Within MACE-MPA-0 (machine-learned potential), orthorhombic Ta₂NbSi₆ [C222, #21] is found to have a G_H of 154.3 GPa, a modulus of elasticity (Hill average) of 383.1 GPa, a Poisson's ratio (Hill) of 0.241, a polycrystalline longitudinal elastic wave velocity v_l of 7.557 km s⁻¹, a transverse wave speed c_T in a polycrystalline solid of 4.415 km s⁻¹ and a Θ_D (elastic) of 597.5 K.
Within GGA-PBEsol, Cd2Zn2S3Se [P3m1] (-1.5% biaxial strain in the (0001) plane) is found to have a frequency of the lowest Γ-point optical mode (negative values denote imaginary frequencies) of 26.97 1/cm.
cubic LiPbH₃ [Pm3̄m, #221] (on the lattice of LiBaH3) was studied in GGA-PBE, where its G_H equals 21.93 GPa, its modulus of elasticity (Hill average) equals 50.93 GPa, its second-order elastic constant C11 equals 53.25 GPa, its second-order elastic constant C12 equals 10.97 GPa, its second-order elastic constant C44 equals 22.46 GPa and its Poisson's ratio (Hill) equals 0.161.
Measurements on unstrained YZn (Pm-3m) find a C44 of 47.3 GPa (single crystal, single-crystal measurement) and a Debye temperature of 306.8 K (single crystal, from elastic constants, single-crystal elastic constants). Within GGA-PBE, cubic YZn [Pm3̄m, #221] (on the lattice of YCu) is found to have a second-order elastic constant C44 of 51.47 GPa, a Poisson's ratio (Hill) of 0.303, a polycrystalline longitudinal elastic wave velocity v_l of 4.649 km s⁻¹, a transverse wave speed c_T in a polycrystalline solid of 2.469 km s⁻¹ and a Θ_D (elastic) of 296.8 K.
Ga2SeTe2 [R-3m] was studied in PBE+D3(BJ), where its V/N equals 24.2 Å^3/atom.
trigonal Pb₄SiC₃ [P3m1, #156] was studied in DFT-LDA, where its electronic DOS in a window of about ±0.2 eV centered on the Fermi energy equals 0.311 states/eV per atom.
In the lab, LiBr (Fm-3m) shows a volume of 20.81 Å³/atom (diffraction). LiBr [F-43m] was studied in PBE+D3(BJ), where its V/N equals 24.5 Å^3/atom.
SrCdO2 [P4/mmm] (on the lattice of SrFeO2) was studied in CHGNet 0.3.0 (machine-learned potential), where its G_H equals 52.01 GPa, its modulus of elasticity (Hill average) equals 139.6 GPa, its second-order elastic constant C11 equals 408.2 GPa, its second-order elastic constant C12 equals 198.7 GPa, its second-order elastic constant C13 equals 58.20 GPa and its second-order elastic constant C33 equals 137.2 GPa.
cubic KLaFeBiO₆ [F4̄3m, #216] (on the lattice of KLaFeNbO6) was studied in GGA-PBEsol, where its electronic DOS in a window of about ±0.2 eV centered on the Fermi energy equals 0.537 states/eV per atom, its spin polarization around the Fermi energy equals -86.06 % and its maximum spin magnetic moment on a single atom equals 2.057 Bohr magnetons.
In the lab, Ni2Si (P63/mmc) shows a volume of 10.22 Å³/atom (diffraction). theta-Ni₂Si [P6₃/mmc, #194] was studied in DFT-LDA, where its V/N equals 10.4 Å^3/atom.
When BaZrO3 (cubic perovskite, Pm-3m) at ambient pressure is measured, the highest zone-centre phonon is 516 cm⁻¹ (single crystal, infrared reflectivity with Kramers-Kronig analysis). Within SevenNet-0 (machine-learned potential), cubic BaZrO3 [Pm-3m] (at 6 GPa) (remark: without LO-TO splitting) is found to have a maximum zone-center phonon frequency (no LO-TO splitting) of 519 1/cm.
Within r²SCAN, NaLiSe2 [P3m1] is found to have a hole conductivity effective mass (directional harmonic mean) of 1.651 m0.
Within GGA-PBEsol, cubic LaVO₃ [Pm3̄m, #221] (remark: doubtful) is found to have a total magnetic moment per atom of 0.12 Bohr magnetons per atom.
Within GGA-PBEsol, rhombohedral ordered Hf₀.₅Zr₀.₅C [R3̄m, #166] (-2.4% biaxial strain in the (0001) plane) is found to have a (0001) out-of-plane strain of 1.414 %.
rhombohedral BiAlO₃ [R3c, #161] (at 10 GPa) was studied in HSE, where its calculated direct band gap equals 3.925 eV.
Within GGA-PBE, monoclinic La₄Y₂O₉ [C2/m, #12] (+0.8% biaxial strain in the (001) plane) is found to have a calculated E_g of 3.92 eV.
rhombohedral WSTe [R3m, #160] was studied in DFT-LDA, where its V/N equals 20.4 Å^3/atom.
monoclinic ZrNi₃GeSi₃ [Pm, #6] was studied in r²SCAN, where its calculated E_g equals 0.00 eV.
Measurements on YPtBi (F-43m) find a Debye temperature of 222 K (single crystal, calorimetric, relaxation calorimetry). Within GGA-PBE, cubic YPtBi [F4̄3m, #216] is found to have a polycrystalline longitudinal elastic wave velocity v_l of 3.655 km s⁻¹, a transverse wave speed c_T in a polycrystalline solid of 1.953 km s⁻¹ and a Θ_D (elastic) of 220.5 K.
tetragonal Y₂Sc₂InN₅ [I4mm, #107] was studied in GGA-PBEsol, where its lattice constant a equals 3.310 angstrom, its cell parameter along the c axis equals 23.39 angstrom, its mass per unit volume equals 5.865 g cm⁻³, its mean nearest-neighbour (NN) spacing equals 2.268 angstrom, its minimum first-shell distance around N equals 2.191 angstrom and its longest N–X distance (X = first-shell neighbor) equals 2.559 angstrom.
Within DFT-LDA, tetragonal CaPbZr₂O₆ [P4/mmm, #123] (remark: doubtful) is found to have an average electron effective mass of 0.70 m0.
As measured, unstrained BaTiO3 (P4mm) has an electron mass of 6.5 m_e. Within GLLB-SC, cubic BaTiO₃ [Pm3̄m, #221] (+1% uniaxial strain along [110]) is found to have an average electron effective mass of 0.76 m0.
orthorhombic ordered WGe₀.₅Si₁.₅ [Cmmm, #65] was studied in PET-OMAD-S (machine-learned potential), where its frequency of the lowest Γ-point optical mode (negative values denote imaginary frequencies) equals 108.9 1/cm.
Within PBE+D3(BJ), monoclinic HfVSe₄ [P2/m, #10] is found to have a V/N of 21.4 Å^3/atom.
As measured, CaCO3 (Pnma) has a volume of 12.52 Å³/atom (diffraction). CaCO3 [Pnma] was studied in r²SCAN, where its V/N equals 12.5 Å^3/atom.
Ca2CuNiO6 [P4/mmm] was studied in RPBE (remark: doubtful: it includes the strain energy of another functional's geometry), where its formation enthalpy equals -1.33 eV atom⁻¹.
rhombohedral YInAl₂N₄ [R3m, #160] (on the lattice of YInGa2N4) was studied in WC, where its calculated E_g equals 1.25 eV.
Na4SbNbAs4 [I222] was studied in GGA-PBE, where its G_H equals 8.28 GPa, its modulus of elasticity (Hill average) equals 22.19 GPa, its Poisson's ratio (Hill) equals 0.341, its polycrystalline longitudinal elastic wave velocity v_l equals 3.168 km s⁻¹ and its transverse wave speed c_T in a polycrystalline solid equals 1.557 km s⁻¹.
monoclinic ordered Sc₀.₂₅In₀.₇₅N [Cm, #8] (+2.4% biaxial strain in the (001) plane, other dimensions held) was studied in GGA-PBEsol, where its mean nearest-neighbour (NN) spacing equals 2.157 angstrom, its minimum first-shell distance around Sc equals 2.128 angstrom and its longest Sc–X distance (X = first-shell neighbor) equals 2.136 angstrom.
orthorhombic YSc₂InN₄ [Pmmm, #47] (+2% biaxial strain in the (100) plane) was studied in GGA-PBEsol, where its longest N–X distance (X = first-shell neighbor) equals 2.382 angstrom and its (100) out-of-plane strain equals -0.954 %.
Measurements on TiAl (γ, P4/mmm) find a shear modulus of 70.1 GPa and a Young's modulus of 175 GPa. Within GGA-PBEsol, gamma-TiAl [P4/mmm] is found to have an electronic DOS in a window of about ±0.2 eV centered on the Fermi energy of 0.900 states/eV per atom, an average band velocity magnitude at E_F of 3.764 10⁵ m/s, a G_H of 68.59 GPa, a modulus of elasticity (Hill average) of 172.4 GPa, a second-order elastic constant C11 of 199.0 GPa and a second-order elastic constant C12 of 68.40 GPa.
When ZnO (P63mc) is measured, the highest zone-centre phonon is 552 cm⁻¹ (the silent B1 mode, at 10 K, by inelastic neutron scattering, on a single crystal). Within GGA-PBEsol, zincblende ZnO (-3% biaxial strain in the (110) plane) (remark: without LO-TO splitting) is found to have a maximum zone-center phonon frequency (no LO-TO splitting) of 420 1/cm.